## HoAgRb2F6 (I4/m), on the lattice of Rb2NaHoF6
HSE06 results
theoretical bandgap energy: 4.71 eV

## Co2Sc4Li (R-3m)
WC results
theoretical bandgap energy: 0.00 eV

## bismuthinite (Bi2S3)
r2SCAN+D3(BJ) results
theoretical bandgap energy: 1.64 eV
experiment: band gap 1.3 eV (298 K)

## CrCs2Br6 (Fm-3m), +1% uniaxial strain along [110]
HSE06 results
theoretical bandgap energy: 0.00 eV

## V2Rh (I4/mmm)
BEEF-vdW results
theoretical bandgap energy: 0.00 eV

## ordered CdSe0.5Te0.5 (Pmmn)
HSE06 results
theoretical bandgap energy: 0.00 eV

## Ni3SrO4 (P4/mmm)
HSE06 results
remark: doubtful
theoretical bandgap energy: 1.16 eV

## FeMg6Ge2 (P-62m), -3% biaxial strain in the (11-20) plane
HSE06 results
theoretical bandgap energy: 0.00 eV

## Ga2SeTe2 (R-3m)
HSE06 results
theoretical bandgap energy: 0.00 eV
experiment: Ga2SeTe2 (defect zincblende, vacancies without long-range order, F-43m): band gap 1.27 eV (optical transmission and reflectance)

## BiSeCl (P21/m)
HSEsol results
theoretical bandgap energy: 1.58 eV

## Ti5NbCo6 (Immm)
BLYP results
theoretical bandgap energy: 0.00 eV

## Ga2Te5 (Cmc2_1), +1.6% uniaxial strain along [100]
GW (G0W0 from r2SCAN) results
theoretical bandgap energy: 1.30 eV
experiment: Ga2Te5 (I4/m): smallest direct gap 1.36 eV (film, optical absorption corrected for scattering)

## Fe2P2O7 (C2/m), +1% uniaxial strain along [010], other dimensions held
TPSS results
remark: doubtful: this method may have relaxed the cell to another structure than the given one
theoretical bandgap energy: 0.50 eV

## chalcopyrite AlCuS2
WC results
theoretical bandgap energy: 1.72 eV
experiment: band gap 3.49 eV (chalcopyrite, 300 K, direct, electroreflectance)

## CuPtF4 (Immm), +3% uniaxial strain along [100], other dimensions held
HSE06 results
theoretical bandgap energy: 0.00 eV

## GaInS3 (P6_1), +2% biaxial strain in the (0001) plane
M06-2X results
theoretical bandgap energy: 5.68 eV
experiment: unstrained GaInS3 (P61): band gap 2.73 eV (imaging spectroscopic ellipsometry)

## HgSn2Pb3S6 (C2/m)
HSE06 results
theoretical bandgap energy: 0.68 eV

## RhCu3Ag2 (Amm2)
BEEF-vdW results
theoretical bandgap energy: 0.00 eV

## SnAl2Co2 (P-3m1), on the lattice of Co2Al2Ge
HSE06 results
theoretical bandgap energy: 0.00 eV

## Cd3SbI3 (Pm)
HSE06 results
theoretical bandgap energy: 1.46 eV

## NbNa3O8 (I-42m)
HSE06 results
theoretical bandgap energy: 4.64 eV

## TaAlRu (Pmma)
r2SCAN results
theoretical bandgap energy: 0.00 eV

## InScO3 (P2/m)
HSE06 results
theoretical bandgap energy: 3.10 eV

## Co2YSi2 (I4/mmm)
HSE12s results
theoretical bandgap energy: 0.00 eV

## Sn4CuAg2Ni (C2/m)
HSE06 results
theoretical bandgap energy: 0.00 eV

## GaCo4Y4 (C2/m)
HSE06 results
remark: doubtful: it relaxed to a cell whose proportions differ from the given one's by over 8%
theoretical bandgap energy: 0.00 eV

## TlPtPdZr (F-43m)
HSE06 results
theoretical bandgap energy: 0.00 eV

## Al2Mg2Se5 (P-3m1), at 1 GPa
DD-RSH-CAM results
theoretical bandgap energy: 2.63 eV

## Ni2CrCa5O8 (P4/mmm)
HSE06 results
theoretical bandgap energy: 0.00 eV

## Hf2SnS5Se (P3m1)
HSE06+D3(BJ) results
theoretical bandgap energy: 1.27 eV

## Ni2GaS4 (Fd-3m)
PBEsol+DMFT results
theoretical bandgap energy: 0.00 eV

## CrLiRbO4 (P31c)
r2SCAN results
theoretical bandgap energy: 3.04 eV